Ge3Sn4 (P-3m1)
functional: LAK
calculated bandgap: 0.00 eV

C7H8S (P21), +3.6% equibiaxial strain in (010)
functional: M08-HX
calculated bandgap: 6.78 eV

Cu2Sb-type manganese aluminum germanide, -2.25% equibiaxial strain in (001)
functional: HSE
calculated bandgap: 0.00 eV
measured: unstrained MnAlGe (P4/nmm): band gap 0 eV (metallic, no gap)

CSe2 (P42/mnm), at 3 GPa, started as P42/mnm
functional: vdW-DF2
calculated bandgap: 1.72 eV

Co3PtNi2 (P2/m)
functional: optB88-vdW+SOC
calculated bandgap: 0.00 eV

Y2Ni6AlTl3 (C2/m), +3% biaxial strain in the (100) plane
functional: MS0
calculated bandgap: 0.00 eV

Zr8W (I4/mmm), +1% biaxial (001) strain at constant perpendicular cell length
functional: HSE12
calculated bandgap: 0.00 eV

Ti5Ir6Cu (Immm), fixed Ti5Co6Cu cell
functional: HSE
calculated bandgap: 0.00 eV

c-boron nitride
functional: GFN1-xTB (tight binding)
calculated bandgap: 9.76 eV
measured: band gap 6.0 eV (cubic (zincblende), indirect)

Al3GeN (Pm-3m), at 12 GPa
functional: GGA-PBEsol
calculated bandgap: 0.00 eV

YScTl2Se4 (P1)
functional: HSE
remark: doubtful: the k-points may have missed a band edge, or a crossing of bands
calculated bandgap: 1.47 eV

IrPtNiSi3 (Pmm2)
functional: HSE
calculated bandgap: 0.00 eV

MnAuLi (I4mm), uud spin arrangement
functional: N12
calculated bandgap: 0.00 eV

Sc2Se2Te (R3m)
functional: optPBE-vdW
calculated bandgap: 0.50 eV

LaYAgAl (P4mm)
functional: r²SCAN
calculated bandgap: 0.00 eV

TlCu3Se2 (C2/m), -1.5% equibiaxial strain in (001)
functional: vdW-DF-cx
calculated bandgap: 0.16 eV